Computed values

Within DFT (PBE), tetragonal Ni1 W2 [#139] is found to have a V/N of 14.5 Å3/atom.
In1 N1 was studied in LAK, where its theoretical band gap equals 0.29 eV. As measured, it has a band gap of 0.7 eV (photoluminescence).
B_{Si} in orthorhombic Ge5 Si1 [#44] (B doping level: 20%) was studied in DFT (PBE), where its unit-cell edge length a equals 3.990 Å, its unit-cell edge length b equals 11.99 Å, its lattice parameter c equals 5.667 Å, its average nearest-neighbor distance at the 4-coordinate dopant site equals 2.148 Å and its per-atom volume change ΔV/V0 equals -2.998 %.
β-Ga2O3 [C2/m] was studied in DFT (LDA) (remark: doubtful: it includes the strain energy of another functional's geometry), where its E_f equals -2.19 eV/atom. Experiment gives it a formation enthalpy of -1089 kJ/mol (298 K, Kubaschewski thermochemical tables).
trigonal ordered Li9Si1.5Ge2.5 [#156] was studied in PET-OMat-S (machine-learned potential), where its K0 equals 36 GPa.
Within DFT (PBEsol), rhombohedral N2 Si1 Zn1 [#160] (remark: doubtful) is found to have a static εr of 10.9.
Within PET-MAD-S 1.6 (machine-learned potential), rock-salt YS [#225] is found to have a V/N of 21.2 Å3/atom. Measurements on it find a volume of 20.65 Å³/atom (diffraction).
SiO2 [P6222] was studied in DFT (r2SCAN) (remark: doubtful: it includes the strain energy of another functional's geometry), where its E_f equals -3.05 eV/atom. As measured, SiO2 (cristobalite) has a formation enthalpy of -909.5 kJ/mol (298 K, marked uncertain).
Neutral V_{Ge} (site 4 of 5) in monoclinic ordered Sn0.2Si0.3Ge0.5 [#8] (30 atoms per supercell) was studied in DFT (PBE) (remark: doubtful), where its total spin magnetic moment of the cell equals 0.378 μB and its max. atomic spin moment ms equals 0.063 μB.
Within DFT (PBEsol), cubic P4 Tl1 Y3 [#221] is found to have a unit-cell edge length a of 5.631 Å.
Within DFT (PBEsol), TiTaNbO6 [C2/m] is found to have an electronic density of states near the Fermi level (within about 0.4 eV) of 0.324 states/eV per atom.
The (111) surface of cubic Bi1 Mg3 [#221] (13.2-Å-thick slab) was studied in DFT (PBEsol), where its workfunction equals 3.66 eV.